Computed values

Compound & Symmetry & lab value & Functional & Remark & Result \\
\hline
ordered GeS$_{0.2}$Se$_{0.2}$Te$_{0.6}$ & R3m & - & LAK & doubtful: it includes the strain energy of another functional's geometry & formation energy from the elements 0.02 eV atom⁻¹ \\
Ba$_{3}$Au$_{2}$Zn$_{2}$As$_{4}$ & P$\bar{3}$m1 & - & PBEsol & - & elastic stiffness coefficient c$_{44}$ 27.30 GPa; Poisson's ratio (Voigt–Reuss–Hill average) 0.275; polycrystalline longitudinal sound velocity 3.679 km/s; polycrystalline shear wave velocity 2.049 km/s; θ$_{D}$ from elastic constants 231.2 K \\
ω-tungsten diboride & - & volume 8.91 Å³/atom (diffraction) & r²SCAN & - & average volume per atom 9.1 Å^3/atom \\
HfZr2Pt3Zn3 & Amm2 & - & r²SCAN & - & unit-cell parameter a 3.516 Å; cell parameter along the b axis 12.35 Å; c-axis lattice parameter 7.163 Å; density 12.20 g cm⁻³; mean nearest-neighbour distance 2.674 Å \\